BeMgS$_4$Zn$_2$ in R3m, no. 160; DFT (LDA); volume 18.1 A^3/atom
GePdY$_2$ in Amm2, no. 38; DFT-PBEsol; volume 22.1 A^3/atom
Pb$_3$SeTe$_2$ in Immm, no. 71; DFT (LDA); volume 31.0 A^3/atom
Au in Fm$\bar{3}$m, no. 225, -1.5% equibiaxial strain in (111); N12; volume 17.2 A^3/atom [measured: unstrained Au (Fm-3m): volume = 16.96 Å³/atom (diffraction)]
AlLiTe$_2$ in P3m1, no. 156; WC; volume 26.6 A^3/atom
AlAs$_4$BGa$_2$ in R3m, no. 160; rMS-RPBEl; volume 21.0 A^3/atom
CSi$_2$Sn$_5$ in Cmm2, no. 35; MS-B86bl; volume 25.6 A^3/atom
AgCdGeNaO$_4$ in I$\bar{4}$, no. 82; DFT-PBEsol; volume 14.6 A^3/atom
AgInMnS$_3$ in P1, no. 1; DFT-r2SCAN; volume 23.5 A^3/atom
As$_3$Mg$_3$W in Cmcm, no. 63; DFT-HSE06; volume 19.9 A^3/atom
AlCuNiTi in F$\bar{4}$3m, no. 216; SCAN+rVV10; volume 12.7 A^3/atom
Ba$_2$S$_4$Sn in Ama2, no. 40; BEEF-vdW; volume 31.6 A^3/atom [measured: Ba2S4Sn (Pna21): volume = 29.54 Å³/atom (diffraction)]
HfLi$_2$Se$_5$Sr$_2$ in C2/m, no. 12, -1% equibiaxial strain in (001); BEEF-vdW (remark: doubtful: the cell may not be fully relaxed); volume 24.8 A^3/atom
AlInS$_3$ in R3c, no. 161; DFT (LDA); volume 18.8 A^3/atom
CuPtZr$_4$ in I422, no. 97; MACE-MPA-0 (machine-learned potential); volume 20.1 A^3/atom
MoNb$_7$Ta$_4$ in I4/mmm, no. 139; DFT-PBEsol; volume 17.3 A^3/atom